Mo3Ti2HfN6 (P3m1, #156); PET-OMAD-S (machine-learned potential); VRH shear modulus G 173.9 GPa; VRH-averaged elastic modulus E 437.5 GPa; elastic stiffness c11 473.1 GPa; elastic stiffness c12 160.2 GPa; elastic stiffness c13 214.6 GPa; elastic stiffness c33 622.7 GPa
CdHgSe2 (P3m1); PW91; VRH shear modulus G 14.05 GPa; VRH-averaged elastic modulus E 38.80 GPa; elastic stiffness c11 76.96 GPa; elastic stiffness c12 49.29 GPa; elastic stiffness c13 38.98 GPa; elastic stiffness c33 79.44 GPa
NaBH4 (sodium borohydride) (P42/nmc, #137); PBEsol; VRH shear modulus G 13.06 GPa; VRH-averaged elastic modulus E 33.17 GPa; elastic stiffness c11 47.62 GPa; elastic stiffness c12 10.24 GPa; elastic stiffness c13 12.51 GPa
rock salt yttrium nitride (Fm-3m, #225); PBE; VRH shear modulus G 119.7 GPa; VRH-averaged elastic modulus E 287.4 GPa; elastic stiffness c11 311.5 GPa; elastic stiffness c12 84.60 GPa; elastic stiffness c44 124.0 GPa
GaInCu2O4 (P-3m1, #164); WC; VRH shear modulus G 40.81 GPa; VRH-averaged elastic modulus E 112.3 GPa; elastic stiffness c11 194.9 GPa; elastic stiffness c12 87.83 GPa; elastic stiffness c13 115.7 GPa
CdB4Ge (Pmmm, #47); PET-MAD-S 1.6 (machine-learned potential); VRH shear modulus G 45.51 GPa; VRH-averaged elastic modulus E 122.1 GPa; Hill-averaged Poisson ratio 0.342; polycrystalline longitudinal sound velocity 5.699 km/s; S-wave velocity of the polycrystalline material 2.796 km/s; θD from the mean sound velocity 422.2 K
ordered W0.5Mo0.5Se2 (P-6m2, #187); rev-vdW-DF2; VRH shear modulus G 36.41 GPa; VRH-averaged elastic modulus E 87.88 GPa; elastic stiffness c11 184.0 GPa; elastic stiffness c12 39.91 GPa; elastic stiffness c13 11.68 GPa
Y2Sc2InN5 (R3m); PET-OMAD-S (machine-learned potential); VRH shear modulus G 111.3 GPa; VRH-averaged elastic modulus E 276.4 GPa; elastic stiffness c11 340.9 GPa; elastic stiffness c12 103.4 GPa; elastic stiffness c13 92.68 GPa; elastic stiffness c33 343.1 GPa
Zr2CuLaO6 (P4/mmm, #123); PBE; VRH shear modulus G 46.38 GPa; VRH-averaged elastic modulus E 126.8 GPa; elastic stiffness c11 284.4 GPa; elastic stiffness c12 64.71 GPa; elastic stiffness c13 112.8 GPa
zinc blende Si0.5Ge0.5 (F-43m, #216); optB88-vdW; VRH shear modulus G 55.85 GPa; VRH-averaged elastic modulus E 132.7 GPa; ΔE (vs. P3m1 phase) 9.48 meV per atom
Al2GaCaAs (P3m1, #156); PET-OMAD-S (machine-learned potential); VRH shear modulus G 24.07 GPa; VRH-averaged elastic modulus E 62.87 GPa; elastic stiffness c11 94.19 GPa; elastic stiffness c12 43.30 GPa; elastic stiffness c13 35.23 GPa; elastic stiffness c33 74.58 GPa
NbZrSe2Te2 (P2/m, #10); SevenNet-l3i5 (machine-learned potential); VRH shear modulus G 9.34 GPa; VRH-averaged elastic modulus E 22.08 GPa
Cu3CdO4 (Pm-3m, #221); PET-OMat-S (machine-learned potential); VRH shear modulus G 23.20 GPa; VRH-averaged elastic modulus E 66.34 GPa; elastic stiffness c11 182.1 GPa; elastic stiffness c12 144.5 GPa; elastic stiffness c44 26.71 GPa; Hill-averaged Poisson ratio 0.430
WZn3N4 (P21, #4); MACE-MPA-0 (machine-learned potential); VRH shear modulus G 38.30 GPa; VRH-averaged elastic modulus E 101.4 GPa; highest Gamma-point phonon wavenumber of the calculated cell 831.9 cm-1; relative energy E_rel (reference: Pmn21 ordering) 135.9 meV per atom; Hill-averaged Poisson ratio 0.324; polycrystalline longitudinal sound velocity 4.588 km/s
Au2ScGaSe4 (P-3m1); PBE (remark: doubtful); VRH shear modulus G 13.16 GPa; VRH-averaged elastic modulus E 36.37 GPa; elastic stiffness c11 53.13 GPa; elastic stiffness c12 31.02 GPa; elastic stiffness c13 41.53 GPa; elastic stiffness c33 209.6 GPa
Ge2ZrSnO6 (P4/mmm, #123); LDA; VRH shear modulus G 75.03 GPa; VRH-averaged elastic modulus E 197.9 GPa; elastic stiffness c11 281.5 GPa; elastic stiffness c12 176.3 GPa; elastic stiffness c13 95.71 GPa
ordered GaTe0.5S0.5 (R-3m, #166); PET-MAD-S 1.6 (machine-learned potential); VRH shear modulus G 22.27 GPa; VRH-averaged elastic modulus E 59.24 GPa; elastic stiffness c11 89.57 GPa; elastic stiffness c12 45.57 GPa; elastic stiffness c13 39.81 GPa; elastic stiffness c33 93.21 GPa
ScGaN2 (R-3m), on the lattice of ScAlN2; PBE; VRH shear modulus G 151.9 GPa; VRH-averaged elastic modulus E 381.6 GPa; elastic stiffness c11 492.0 GPa; elastic stiffness c12 162.7 GPa; elastic stiffness c13 132.4 GPa
Ca2SrTi3O9 (Amm2); rigid-ion Morse (force field) (remark: doubtful); VRH shear modulus G 100.9 GPa; VRH-averaged elastic modulus E 253.8 GPa; Hill-averaged Poisson ratio 0.258; polycrystalline longitudinal sound velocity 8.441 km/s; S-wave velocity of the polycrystalline material 4.822 km/s; θD from the mean sound velocity 704.3 K
ordered Cd0.8Hg0.2S (I-4, #82); Stillinger-Weber (force field); VRH shear modulus G 37.69 GPa; VRH-averaged elastic modulus E 94.14 GPa; elastic stiffness c11 108.0 GPa; elastic stiffness c12 37.64 GPa; elastic stiffness c13 41.73 GPa; elastic stiffness c33 104.0 GPa
ordered InP0.25As0.75 (P3m1, #156); LDA (remark: doubtful); VRH shear modulus G 25.01 GPa; VRH-averaged elastic modulus E 66.12 GPa; elastic stiffness c11 95.55 GPa; elastic stiffness c12 53.40 GPa; elastic stiffness c13 34.45 GPa; elastic stiffness c33 121.0 GPa
SnSi2Ge3 (Cc); PET-OMat-S (machine-learned potential); VRH shear modulus G 42.03 GPa; VRH-averaged elastic modulus E 102.5 GPa; highest Gamma-point phonon wavenumber of the calculated cell 382.8 cm-1; relative energy E_rel (reference: Imm2 ordering) -3.099 meV per atom
zinc blende hafnium carbide; PBEsol; VRH shear modulus G 22.40 GPa; VRH-averaged elastic modulus E 64.25 GPa; elastic stiffness c11 169.6 GPa; elastic stiffness c12 160.3 GPa; elastic stiffness c44 54.49 GPa [experimental value: HfC (Fm-3m): shear modulus = 193 GPa (300 K); HfC (rock salt, Fm-3m): Young's modulus = 424 GPa]
MgO (magnesium oxide) (Fm-3m, #225); SevenNet-l3i5 (machine-learned potential); VRH shear modulus G 99.47 GPa; VRH-averaged elastic modulus E 239.4 GPa; elastic stiffness c11 240.3 GPa; elastic stiffness c12 81.47 GPa; elastic stiffness c44 115.6 GPa; Hill-averaged Poisson ratio 0.203 [experimental value: shear modulus = 131 GPa, Young's modulus = 300 GPa (rock-salt), C11 = 297.08 GPa (single crystal, 298 K), C12 = 93 GPa (periclase, single crystal, 298 K, adiabatic), C44 = 155.8 GPa (cubic, single crystal, 298 K), Poisson's ratio = 0.18 (295 K, Voigt-Reuss-Hill average of measured elastic constants)]